{"compound": "Ti3Nb2C2N3", "space_group": "#44", "method": "LAK", "remark": "doubtful: it includes the strain energy of another functional's geometry", "energy of formation [eV/atom]": -1.3}
{"compound": "strontium ruthenium tin oxide (Sr2RuSnO6)", "space_group": "#123", "method": "MACE-MPA-0 (machine-learned potential)", "bulk modulus [GPa]": 151}
{"compound": "lead mercury fluoride (PbHgF3)", "space_group": "#161", "method": "r2SCAN", "energy of formation [eV/atom]": -1.8}
{"compound": "intermetallic PtAgRh3", "space_group": "#160", "method": "PET-OMAD-S (machine-learned potential)", "volume [Å³/atom]": 14}
{"compound": "LiInPI", "space_group": "#160", "method": "optB88-vdW", "remark": "doubtful", "hole mass (harmonic mean over directions) [m_e]": 0.371}
{"compound": "tellurium", "space_group": "#221", "system": "(001) biaxial strain, ε = +1%", "experiment": "unstrained Te (P3121): volume = 34.00 Å³/atom (diffraction)", "method": "LDA", "volume [Å³/atom]": 31}
{"compound": "HfSiC2", "space_group": "#156", "system": "at the lattice parameters of TiSiC2", "method": "PBE", "mean distance to the nearest neighbour [Å]": 1.917, "mean distance from the Hf site to its 4 nearest neighbours [Å]": 2.058}
{"compound": "Ba2SbNbSe6", "space_group": "#164", "method": "PET-MAD-S 1.6 (machine-learned potential)", "volume [Å³/atom]": 30}
{"compound": "In2GaAlS5O", "space_group": "#8", "system": "uniaxial strain ε = -3.6% along [010]", "method": "HSE06@PBE", "calculated smallest direct gap [eV]": 1.240}
{"compound": "GeSi3O8", "space_group": "P-4m2", "system": "at 6 GPa", "method": "rev-vdW-DF2", "remark": "doubtful", "hole mass (harmonic mean over directions) [m_e]": 1.714}
{"compound": "lithium gold copper antimonide (Li4AuCuSb2)", "space_group": "#160", "method": "PBEsol", "bulk modulus [GPa]": 60}
{"compound": "cadmium zinc telluride (CdZnTe2)", "space_group": "#31", "system": "(001) biaxial strain, ε = +2%", "method": "r2SCAN", "volume [Å³/atom]": 33}
{"compound": "intermetallic TiTaAl6", "space_group": "#12", "system": "(001) biaxial strain, ε = -2%", "method": "PET-OMat-S (machine-learned potential)", "energy relative to the unstrained cell [meV/atom]": 9.727, "mean in-plane stress, positive in tension [GPa]": -5.162}
{"compound": "ZrAg", "space_group": "R-3m", "method": "EAM (force field)", "bulk modulus [GPa]": 109}
{"compound": "GeSiO4", "space_group": "#14", "system": "uniaxial strain ε = +1% along [010]", "method": "PBEsol", "mean electron mass [m_e]": 0.36}
{"compound": "2H-zinc monosulfide", "experiment": "volume = 19.81 Å³/atom (diffraction)", "method": "MACE-MPA-0 (machine-learned potential)", "volume [Å³/atom]": 20}
{"compound": "HfPt2SSe5", "system": "2D sheet, uniaxially strained by +2% along a shortest lattice vector, transverse dimensions unchanged", "method": "PW91", "calculated band gap [eV]": 0.9}
{"compound": "Zn8S3Se3Te2", "space_group": "#156", "method": "PET-OMat-S (machine-learned potential)", "remark": "without LO-TO splitting", "top optical phonon [cm-1]": 311}
{"compound": "pyrochlore lutetium dititanate", "system": "under an applied pressure of 8 GPa", "method": "PBEsol", "mean electron mass [m_e]": 0.92}
{"compound": "hafnium tantalum silicide (HfTaSi2)", "space_group": "#123", "method": "PBEsol", "bulk modulus [GPa]": 148}
{"compound": "SnSiGe2", "space_group": "#166", "system": "(0001) plane strained biaxially by +2.25%, remaining dimensions unchanged", "method": "PBE", "density of states within about 0.2 eV of the Fermi level [states/eV per atom]": 0.154, "energy relative to the unstrained cell [meV/atom]": 9.343, "mean in-plane stress, positive in tension [GPa]": 2.504}
{"compound": "ZrCo6Ge4Si2", "space_group": "#187", "method": "r2SCAN", "density [g/cm³]": 8.075, "mean distance to the nearest neighbour [Å]": 2.395, "lattice constant a [Å]": 4.978, "lattice constant c [Å]": 7.586, "mean distance from the Zr site to its 20 nearest neighbours [Å]": 2.998}
{"compound": "silicon(IV) sulfide", "space_group": "#180", "experiment": "SiS2 (bulk chain structure of edge-sharing tetrahedra, Ibam): highest zone-centre phonon = 630 cm⁻¹ (Raman)", "method": "PET-OMAD-S+D3(BJ) (machine-learned potential)", "remark": "without LO-TO splitting", "top optical phonon [cm-1]": 594}
{"compound": "strontium monosulfide", "space_group": "#225", "system": "at the lattice parameters of SrSe", "experiment": "unstrained SrS (NaCl structure, Fm-3m): smallest direct gap = 4.83 eV (2 K, at X)", "method": "GW (G0W0@PBE)", "calculated smallest direct gap [eV]": 4.602}